{"formula": "Ca2MnO3", "sg": "P-3m1", "xc": "r2SCAN", "B_0 [GPa]": 129}
{"formula": "Ir5Si4", "sg": "#83", "xc": "r2SCAN", "B_0 [GPa]": 258}
{"formula": "CaMgAl2Si2N6", "sg": "#7", "xc": "r2SCAN", "B_0 [GPa]": 178}
{"formula": "Ca6SnO8", "sg": "#225", "xc": "r2SCAN", "B_0 [GPa]": 108}
{"formula": "CuMg8Zn6AlTe16", "sg": "#121", "xc": "r2SCAN", "B_0 [GPa]": 43}
{"formula": "CsRaBiTeO6", "sg": "#166", "xc": "PBEsol", "B_0 [GPa]": 117}
{"formula": "Mg8MoSn7Sb16", "sg": "#81", "xc": "r²SCAN+rVV10", "B_0 [GPa]": 43}
{"formula": "LaAc2V2N6", "sg": "P4/nmm", "xc": "r2SCAN", "B_0 [GPa]": 151}
{"formula": "PdAg4Au7", "sg": "P-3m1", "xc": "r2SCAN", "B_0 [GPa]": 139}
{"formula": "La6Ti5TcSb5AsO36", "sg": "#5", "xc": "r2SCAN", "B_0 [GPa]": 145}
{"formula": "cubic copper oxyselenite", "xc": "r²SCAN+U", "B_0 [GPa]": 69, "measured": "bulk modulus = 74.8 GPa (cubic, quoted from earlier high-pressure experiment)"}
{"formula": "HfTi2N3", "sg": "#15", "xc": "r2SCAN", "B_0 [GPa]": 278}
{"formula": "Ce3Ni3Sb4", "sg": "#220", "xc": "r²SCAN+rVV10", "B_0 [GPa]": 101}
{"formula": "Ac3AlO6", "sg": "Cmc21", "xc": "r2SCAN", "B_0 [GPa]": 112}
{"formula": "La3MgO", "sg": "#221", "xc": "r²SCAN+rVV10", "B_0 [GPa]": 60}
{"formula": "Sc4SeS4", "sg": "#12", "xc": "r2SCAN", "B_0 [GPa]": 73}